triclinic Ba₁₅WP₄₈ (P1) by HSE06 -> calculated band gap 1.04 eV
orthorhombic InAl₄Sb₅ (Imm2) by r2SCAN with spin-orbit coupling -> VBM spin splitting (r2SCAN) 0.000 meV, linear spin-splitting coefficient at the valence band maximum (r2SCAN) 0.16 eV Å, Rashba character of the spin texture around the valence band maximum in r²SCAN 63 %, fraction of the valence-band-edge spin texture along a single axis (r2SCAN) 98 %, overall proportion of VBM spin polarization along one axis from r2SCAN 97 %
tetragonal CaCu₂Ga₂ (I4/mmm) by r2SCAN -> mass per unit volume 5.84 g cm⁻³, E_hull (compound itself excluded from the hull) 61 meV per atom, cohesion energy 3.41 eV per atom, total DOS at the Fermi energy 0.41 per eV per atom
SrRh3Sb2 (C2/m), (11-3) surface by PBEsol -> specific surface energy 1.15 J/m2
CuBeGaSe3 (Cc), (010) surface by RPBE -> energy of hydrogen adsorption with the revised Perdew–Burke–Ernzerhof (RPBE) functional 0.58 eV
Ba2CaMoO6 (Fm-3m), no spin by r2SCAN -> volume 14.8 A^3/atom; vs experiment: Ba2CaMoO6 (Fm-3m): volume = 14.71 Å³/atom (diffraction)
monoclinic Ga₂Se₃ by r2SCAN+rVV10 -> formation energy from the elements -0.69 eV per atom; vs experiment: Ga2Se3 (phase not stated): formation enthalpy = -405.85 kJ/mol, or -0.84127 eV/atom (298 K)
rhombohedral Ag₈Ga₇SbO₁₆ (R3̄m) by HSE06 -> calculated band gap 0.00 eV
monoclinic NaBi₅Ta₄O₁₈ (Cm) by r2SCAN+rVV10 (remark: or more) -> heaviest principal electron mass 50 m0
hexagonal LaNi₃In₂ (P6̄2m) by r2SCAN -> rigidity modulus 34 GPa, E 93 GPa
Cu2ZnSiTe2S2 (C2), Ni on Si's site by r2SCAN, against HSE06's band edges -> donor depth below Ec 1.38 eV, acceptor ionization energy 0.40 eV, ionisation energy of the defect's deepest level with respect to the closer band edge 0.60 eV, defect emission peak energy 1.08 eV, classical capture barrier height in the configuration coordinate diagram 2.84 eV
CoRu7 (P-6m2) by r2SCAN -> site magnetic moment (max.) 1.44 Bohr magnetons, magnetization 0.00 T, magnitude of the spin polarization at the Fermi level 0.00 %, energy of the lowest non-ferromagnetic order relative to the ferromagnetic state -39 meV per magnetic atom
ZnIn2GeN4 (Pmn21) by HSE06 -> calculated direct gap Eg^dir 1.71 eV, calculated band gap with SOC 1.71 eV
BaCu3Sb2 (C2/m), (20-1) surface by r2SCAN (remark: perhaps lowered by a distortion) -> specific surface energy 0.54 J/m2
orthorhombic CsBiZnTe₃ (Cmcm) by HSE06 -> calculated band gap 0.90 eV
Y12Cu5Sb (Immm), (011) surface by r2SCAN (remark: perhaps lowered by a distortion) -> specific surface energy 1.05 J/m2
coesite (SiO₂) (C2/c) by a fit to the RPA's screening (on r2SCAN's bands) -> screening wavenumber 1.43 Å⁻¹
orthorhombic BaLu₂Te₄(001) slab (Pnma) by r2SCAN+rVV10 -> specific surface energy 0.67 J/m2
monoclinic Ga₂AlTe₃ (C2/m) by vdW-DF3-opt2 -> mass per unit volume 4.96 g cm⁻³, E_hull (compound itself excluded from the hull) -1 meV per atom
tetragonal ZnBeTe₂ (I4̄2d) by r2SCAN+rVV10 -> Eb (hydrogenic donor) 66.8 meV, aB* of a hydrogen-like donor 11.2 Å, total (electronic + ionic) dielectric constant ε0 for screening of a point charge 9.4
triclinic Cd₈Zn₃OsTe₁₂ (P1) by r2SCAN -> mass per unit volume 5.96 g cm⁻³, E_hull (compound itself excluded from the hull) 142 meV per atom, cohesion energy 2.40 eV per atom
orthorhombic PdZnIn(101) slab (Pnma) by r2SCAN -> work function 4.10 eV
orthorhombic CsLuZnS₃ (Cmcm) by DD-r2SCANH with spin-orbit coupling -> lowest direct band-to-band transition energy minus band gap in DD-r2SCANH 0.07 eV
tetragonal Pd₁₇In₄Se₄ (I4/m) by r2SCAN -> mass per unit volume 10.23 g cm⁻³, E_hull (compound itself excluded from the hull) 22 meV per atom, cohesion energy 4.00 eV per atom, total DOS at the Fermi energy 0.50 per eV per atom